Calculated properties

HSE06 run on TiBaSe₂H₂ (space group Pmm2) finished: calculated direct band gap = 1.186 eV
PET-OMat-S (machine-learned potential) run on Al₂Hf₃Pb₃C₂ (space group P4̄m2) finished: formation energy per atom = 0.31 eV atom⁻¹
LDA run on Ga₃InTeSe₃ (space group P3m1) (remark: doubtful: it includes the strain energy of another functional's geometry) finished: formation energy per atom = -0.41 eV atom⁻¹
GFN1-xTB (tight binding) run on Nb₂S₃Se (space group P3m1) (remark: without LO-TO splitting) finished: highest phonon wavenumber at q = 0 (without LO–TO splitting) = 342 1/cm
PET-OMat-S (machine-learned potential) run on Zn₃Cd₂S₄Se (space group R3m), under biaxial strain of -1.2% in the (0001) plane finished: atomic volume = 22.8 A^3/atom
MACE-MPA-0 (machine-learned potential) run on MoZnSr₂O₆ (space group Fm3̄m), under biaxial strain of +2.25% in the (110) plane finished: atomic volume = 13.3 A^3/atom; vs expt.: unstrained MoZnSr2O6 (I4/m): volume = 12.46 Å³/atom (diffraction)
HSE06+D3(BJ) run on Au₂AgN (space group P4/mmm), under biaxial strain of +1% in the (001) plane (remark: doubtful: it includes the strain energy of another functional's geometry) finished: strain energy per atom = 3.910 meV atom⁻¹
MACE-MPA-0+D3(BJ) (machine-learned potential) run on In4Te2SeS (space group P3m1) finished: atomic volume = 32.0 A^3/atom
r2SCAN run on Al₃NP₂ (space group P3m1) finished: elastic modulus C33 = 252.7 GPa, elastic modulus C44 = 49.68 GPa, Poisson's ratio from the Hill-averaged bulk and shear moduli = 0.282, Vickers hardness predicted by an empirical model = 8.314 GPa, polycrystalline longitudinal sound velocity = 8.385 km/s, isotropic aggregate V_S = 4.622 km/s
PBEsol run on wurtzite AlN, under biaxial strain of -1.6% in the (101̄0) plane finished: min. optical phonon freq. at Γ (imag. as negative) = 234.2 1/cm, ⟨ε_∞⟩ = 4.536; vs expt.: unstrained AlN (P63mc): electronic permittivity = 4.6
PBE+D3(BJ) run on VMo₃S₈ (space group Pmm2), under biaxial strain of +1% in the (010) plane finished: lattice parameter a = 3.179 Å, b-axis length = 11.82 Å, c = 5.515 Å, density ρ = 4.768 g/cm3, mean distance to the closest neighbouring atom = 2.381 Å, shortest center-to-vertex distance in the V coordination polyhedron = 2.346 Å
LDA run on Al₂Sc₃InN₆ (space group Cm) finished: hole eff. mass (directional harmonic avg.) = 0.502 m_0
PBE run on ZrGeO4 (space group Cmmm) finished: hole eff. mass (directional harmonic avg.) = 1.781 m_0
PBE run on GeSi₈C₃ (space group Cm), [001] axis strained by +2%, remaining dimensions unchanged finished: density of electronic states g(E) within roughly 0.4 eV on either side of the Fermi level = 0.133 states/eV per atom
LDA run on Al₄Co (space group C2/m), under 10 GPa finished: atomic volume = 12.9 A^3/atom
PBE+D3(BJ) run on SnReS2Se2 (space group P3m1) finished: atomic volume = 20.9 A^3/atom
PET-MAD-S 1.6 (machine-learned potential) run on TiGe₂ (space group I4/mmm) finished: formation energy per atom = -0.20 eV atom⁻¹
PBE run on Sb₂B₃As₅ (space group Fmm2), under 0.5 GPa finished: density of electronic states g(E) within roughly 0.2 eV on either side of the Fermi level = 0.423 states/eV per atom
PET-OMat-S (machine-learned potential) run on TiTaAl2 (space group I4/mmm) finished: K_0 = 137 GPa
rev-vdW-DF2 run on NbCr4C5 (space group R-3m) finished: calculated bandgap energy = 0.00 eV
PBE run on MoWN₂ (space group P6̄m2), (0001) biaxial strain, ε_∥ = +2%, ε_⊥ = 0 (remark: without LO-TO splitting) finished: highest phonon wavenumber at q = 0 (without LO–TO splitting) = 470 1/cm
MS2 run on HgPbSe₂ (space group P4̄m2) finished: calculated direct band gap = 0.884 eV
PBE run on SnBaF₆ (space group R3̄), (0001) biaxial strain, ε_∥ = +1.5%, ε_⊥ = 0 finished: CBM effective mass = 0.64 m_0
PET-OMAD-S (machine-learned potential) run on CdZnO2 (space group P-4m2), +1.5% shear strain between [110] and [001] (remark: without LO-TO splitting) finished: highest phonon wavenumber at q = 0 (without LO–TO splitting) = 493 1/cm
GLLB-SC run on orthorhombic MgGeN2 (space group Pna21), +3% uniaxial strain along [010] finished: CBM effective mass = 0.28 m_0
HSE06 run on ScP (space group P63mc), on the lattice of InP finished: calculated direct band gap = 2.798 eV; vs expt.: unstrained ScP (Fm-3m): band gap = 1.1 eV
PET-OMAD-S (machine-learned potential) run on chalcopyrite MgSiP2 (space group I-42d), +1.5% biaxial strain in the (001) plane finished: atomic volume = 20.8 A^3/atom; vs expt.: unstrained MgSiP2 (I-42d): volume = 20.65 Å³/atom (diffraction)
PBE+D3(BJ) run on GaB₃N₂P₂ (space group Pmm2) finished: calculated direct band gap = 1.165 eV
PBEsol run on ZnPd₂ (space group Cmcm), under 8 GPa finished: density of electronic states g(E) within roughly 0.2 eV on either side of the Fermi level = 0.414 states/eV per atom
PET-OMAD-S+D3(BJ) (machine-learned potential) run on AlY₂Sc₂N₅ (space group R3m) finished: K_0 = 196 GPa
PBE run on Ni₂Si (space group Fm3̄m) finished: atomic volume = 12.5 A^3/atom; vs expt.: Ni2Si (P63/mmc): volume = 10.22 Å³/atom (diffraction)
PET-MAD-S 1.6 (machine-learned potential) run on Ge₂Si₃ (space group C2/m), under biaxial strain of -1% in the (001) plane finished: atomic volume = 20.9 A^3/atom